r²SCANh run on TiTaO3N (P21, monoclinic) finished: calculated bandgap energy = 3.36 eV
DD-RSH-CAM with spin-orbit coupling run on Cu2In2Se3S (C2) finished: calculated bandgap energy = 1.16 eV; vs experimental value: CuInSe1.5S0.5 (alloy, I-42d): band gap 1.1 eV (film, 295 K, optical transmission)
DFT-HSE06 run on PtPo7O16 (C2/c) finished: calculated bandgap energy = 2.86 eV
DFT-HSE06 run on CuBe3GaO5 (R3m, rhombohedral) finished: calculated bandgap energy = 3.76 eV
DFT-HSE06 run on Be2NiSiSe4 (I-4, tetragonal) finished: calculated bandgap energy = 1.12 eV
r²SCAN+rVV10 run on Mo3Sb5Te2 (I4/mmm, tetragonal) finished: calculated bandgap energy = 0.90 eV
DFT-r2SCAN run on NdSBr (P21/c, monoclinic) (remark: 4f levels left out) finished: calculated bandgap energy = 3.00 eV
DFT-HSE06 run on skutterudite iridium triphosphide (Im-3, cubic) finished: calculated bandgap energy = 0.72 eV
DD-r²SCANH with spin-orbit coupling run on BaHg2Te3 (P-62m, hexagonal) finished: calculated bandgap energy = 1.44 eV
G0W0 with spin-orbit coupling run on Ca2OBr2 (P21/m, monoclinic) finished: calculated bandgap energy = 6.24 eV
DFT-r2SCAN run on Li4H (R-3m, rhombohedral) finished: calculated bandgap energy = 0.00 eV
DFT-HSE06 run on Ca2AsI (R-3m, rhombohedral) finished: calculated bandgap energy = 2.18 eV